Crystal; Symmetry; System; Method; Remark; Result; lab value
WMoAl10; P312; at 16 GPa; PBEsol; -; density of states within about 0.4 eV of the Fermi energy 0.165 states/eV per atom; -
Li4GeCO6; C2; -; HSE06@PBE; -; computed direct gap E_g,dir 6.366 eV; -
Ti2NbN3; Immm; -; PET-MAD-S 1.6 (machine-learned potential); -; relative energy E_rel (reference: Pmmm ordering) -9.216 meV per atom; -
V3GeSe8; -; sheet, +2.4% biaxial strain in its plane; PBE; doubtful; "density of states within about 0.2 eV of the Fermi energy 0.565 states/eV per atom; spin polarisation near the Fermi level 17.21 %"; -
InBNP; P-6m2; -; r2SCAN+D3(BJ); -; atomic volume 17 A^3/atom; -
Ti3Ag5; P4/mmm; -; r2SCAN+rVV10; -; total magnetic moment per atom 0.3 μ_B/atom; -
RbYCr2O6; P4/mmm; -3.6% [100] uniaxial strain; r²SCAN; doubtful: it includes the strain energy of another functional's geometry; energy difference ΔE with respect to the unstrained lattice 8.699 meV per atom; -
AuPO2; R-3m; -; LDA; doubtful; density of states within about 0.2 eV of the Fermi energy 0.086 states/eV per atom; -
GeBiInSe4; -; two-dimensional (2D) nanosheet; LDA; doubtful; conduction band minimum below the vacuum level 5.5 eV; -
β-Si3N4; P63/m; (0001) biaxial strain, ε = +3.6%; PBE+D3(BJ); -; direction-averaged optical dielectric constant 4.370; unstrained Si3N4 (P63/m): electronic permittivity 4
KAg3Se2; C2/m; +1.5% biaxial strain in the (010) plane; revPBE+D3(BJ); doubtful: the gap is so narrow that the bands may be crossed or inverted; computed E_g 0.1 eV; unstrained KAg3Se2 (C2/m): optical gap 1.0 eV (roughly, an indirect gap, at an unstated temperature, by UV–vis spectroscopy)
Ga; Cmcm; -; PBEsol; doubtful; relative total energy (Cmce phase taken as zero) -6.49 meV per atom; -
CoNiCu2; P3m1; (0001) biaxial strain, ε_∥ = -3%, ε_⊥ = 0; PBE; -; "average nearest-neighbor distance ⟨d_NN⟩ 2.439 Å; shortest Ni nearest-neighbour distance 2.439 Å; d_max from Ni to its first coordination shell 2.530 Å"; -
LuNiO3; Pnma; -; r²SCAN; -; largest single-site spin moment (m_max) 0.960 μB; ordered moment 1.4 μB (for Ni, the larger of two Ni sites' moments, at 2 K, by neutron diffraction, on a powder)
GeSi2; P3m1; -; PBEsol; without LO-TO splitting; highest Γ-point phonon frequency 485 cm^-1; -
GaAlNP; Pmm2; -0.5% [100] uniaxial strain; TPSS; doubtful: it includes the strain energy of another functional's geometry; energy difference ΔE with respect to the unstrained lattice -0.030 meV per atom; -